Formula, Symmetry, Functional, Remark, Result, experimental value
UZr3C4, I4132, r2SCAN, the magnetic order is undecided, largest atomic magnetic moment 0.17 Bohr magnetons; magnetic polarization J 0.02 T; modulus of the electron spin polarization P(EF) 11 %; min(E_non-FM) − EFM 4 meV per magnetic atom, -
CrNiP2, P63/mmc, r2SCAN, -, largest atomic magnetic moment 1.17 Bohr magnetons; magnetic polarization J 0.00 T; modulus of the electron spin polarization P(EF) 0.00 %; min(E_non-FM) − EFM -21 meV per magnetic atom, -
Ba4O3, Cmcm, r2SCAN, the magnetic order is undecided, largest atomic magnetic moment 0.09 Bohr magnetons; magnetic polarization J 0.07 T; modulus of the electron spin polarization P(EF) 14 %, -
SnIrO4, Cmmm, r2SCAN, -, largest atomic magnetic moment 0.42 Bohr magnetons; magnetic polarization J 0.00 T; modulus of the electron spin polarization P(EF) 0.00 %; min(E_non-FM) − EFM -6 meV per magnetic atom, -
Li4Hg16Zn13Mn2Se32, Cmm2, r2SCAN+rVV10, the magnetic order is undecided, largest atomic magnetic moment 4.23 Bohr magnetons; magnetic polarization J 0.00 T; modulus of the electron spin polarization P(EF) 0.00 %; min(E_non-FM) − EFM -4 meV per magnetic atom, -
Ti5Nb4Pt6B18, R-3m, r2SCAN, the magnetic order is undecided, largest atomic magnetic moment 0.16 Bohr magnetons; magnetic polarization J 0.01 T; modulus of the electron spin polarization P(EF) 9 %; min(E_non-FM) − EFM 2 meV per magnetic atom, -
Y7TiGeW7O32, P1, HSE06, the magnetic order is undecided, largest atomic magnetic moment 0.39 Bohr magnetons; magnetic polarization J 0.02 T; min(E_non-FM) − EFM -6 meV per magnetic atom, -
Cs6Pb5InBr18, P21, r2SCAN+rVV10, -, largest atomic magnetic moment 0.18 Bohr magnetons; magnetic polarization J 0.00 T; min(E_non-FM) − EFM -11 meV per magnetic atom, -
NaNiV3O9, Ama2, PBEsol, the magnetic order is undecided, largest atomic magnetic moment 1.43 Bohr magnetons; magnetic polarization J 0.11 T, -
Sr3PbMn4O10, Pmn21, r2SCAN+U, -, largest atomic magnetic moment 3.22 Bohr magnetons; magnetic polarization J 0.00 T; min(E_non-FM) − EFM -33 meV per magnetic atom, -
Fe5Ni7, C2/m, r2SCAN, -, largest atomic magnetic moment 3.10 Bohr magnetons; magnetic polarization J 1.72 T; modulus of the electron spin polarization P(EF) 52 %; min(E_non-FM) − EFM 57 meV per magnetic atom, -
infinite-layer SrCuO2, P4/mmm, r2SCAN+U, -, largest atomic magnetic moment 0.54 Bohr magnetons; magnetic polarization J 0.00 T, -
V3Au, P4/nmm, r2SCAN, -, largest atomic magnetic moment 1.50 Bohr magnetons; magnetic polarization J 0.00 T; modulus of the electron spin polarization P(EF) 0.00 %; min(E_non-FM) − EFM -32.5 meV per magnetic atom, -
Hf2N3H2, P63/mmc, r2SCAN+D4, the magnetic order is undecided, largest atomic magnetic moment 0.09 Bohr magnetons; magnetic polarization J 0.09 T; modulus of the electron spin polarization P(EF) 1 %, -
KV2O5, C2/m, r2SCAN, -, largest atomic magnetic moment 0.37 Bohr magnetons; magnetic polarization J 0.00 T; min(E_non-FM) − EFM -3.3 meV per magnetic atom, -
Mn3Co2Si3, P63/mcm, r2SCAN, -, largest atomic magnetic moment 3.18 Bohr magnetons; magnetic polarization J 1.27 T; modulus of the electron spin polarization P(EF) 14 %; min(E_non-FM) − EFM 25.3 meV per magnetic atom, -
SrFeN2, P-1, r2SCAN+rVV10, -, largest atomic magnetic moment 2.74 Bohr magnetons; magnetic polarization J 0.00 T; min(E_non-FM) − EFM -222 meV per magnetic atom, -
MnFe7Co3Al, Pmm2, r2SCAN, -, largest atomic magnetic moment 3.35 Bohr magnetons; magnetic polarization J 0.00 T; modulus of the electron spin polarization P(EF) 0.00 %; min(E_non-FM) − EFM -10 meV per magnetic atom, -
KCu3Ni3Sc(P2O7)4, P2, r2SCAN+U, -, largest atomic magnetic moment 1.74 Bohr magnetons; magnetic polarization J 0.00 T; min(E_non-FM) − EFM -7 meV per magnetic atom, -
Na4Ag2MnCl8, C2/m, r2SCAN+rVV10, the magnetic order is undecided, largest atomic magnetic moment 4.46 Bohr magnetons; magnetic polarization J 0.00 T; min(E_non-FM) − EFM 0.0 meV per magnetic atom, -
Cu2Sc2O5, Pna21, HSE06, the magnetic order is undecided, largest atomic magnetic moment 0.72 Bohr magnetons; magnetic polarization J 0.00 T; min(E_non-FM) − EFM 0.0 meV per magnetic atom, -
Al2Ti7O15, C2/m, r2SCAN, the magnetic order is undecided, largest atomic magnetic moment 0.40 Bohr magnetons; magnetic polarization J 0.15 T; modulus of the electron spin polarization P(EF) 89 %; min(E_non-FM) − EFM 2 meV per magnetic atom, -
Mo20FeSi42, Immm, r2SCAN, -, largest atomic magnetic moment 1.94 Bohr magnetons, -
manganese disilicide, Fddd, r2SCAN, -, largest atomic magnetic moment 1.55 Bohr magnetons; magnetic polarization J 0.00 T; modulus of the electron spin polarization P(EF) 0.00 %; min(E_non-FM) − EFM -12 meV per magnetic atom, -
Sr2GdOsO6, C2/m, r2SCAN, -, largest atomic magnetic moment 6.82 Bohr magnetons; magnetic polarization J 0.00 T; min(E_non-FM) − EFM -41 meV per magnetic atom, -
Zr36ReAl17C18, Amm2, r2SCAN, the magnetic order is undecided, largest atomic magnetic moment 0.06 Bohr magnetons; magnetic polarization J 0.01 T; modulus of the electron spin polarization P(EF) 4 %, -
filled skutterudite UFe4P12, -, r2SCAN, -, largest atomic magnetic moment 1.91 Bohr magnetons; magnetic polarization J 0.10 T, net moment = 0.0765 μB/atom (by high-field magnetisation)
Ba4Nd2Cu5TaO14, P4/mmm, r2SCAN, 4f moments left out, largest atomic magnetic moment 0.51 Bohr magnetons; magnetic polarization J 0.00 T; modulus of the electron spin polarization P(EF) 0.00 %; min(E_non-FM) − EFM -66 meV per magnetic atom, -
VP2, I4/mcm, r2SCAN, -, largest atomic magnetic moment 1.07 Bohr magnetons; magnetic polarization J 0.00 T; modulus of the electron spin polarization P(EF) 0.00 %; min(E_non-FM) − EFM -98 meV per magnetic atom, -
CoRhGe2, P21/m, r2SCAN, -, largest atomic magnetic moment 1.09 Bohr magnetons; magnetic polarization J 0.00 T; modulus of the electron spin polarization P(EF) 0.00 %; min(E_non-FM) − EFM -73 meV per magnetic atom, -
Nb3O7, P21/m, r2SCAN+rVV10, -, largest atomic magnetic moment 0.16 Bohr magnetons; magnetic polarization J 0.00 T; modulus of the electron spin polarization P(EF) 0.00 %; min(E_non-FM) − EFM -4 meV per magnetic atom, -
TiCo5, P4/mmm, r2SCAN, -, largest atomic magnetic moment 2.05 Bohr magnetons; magnetic polarization J 1.14 T; modulus of the electron spin polarization P(EF) 78 %; min(E_non-FM) − EFM 81 meV per magnetic atom, -